Compound	Space group	measured	Theory	Cell volume per atom [Å³ per atom]
NaCl-type InTe	-	volume 29.22 Å³/atom (diffraction)	PBE0	30.0
ε-FeSi	P2_13	-	rVV10	11.1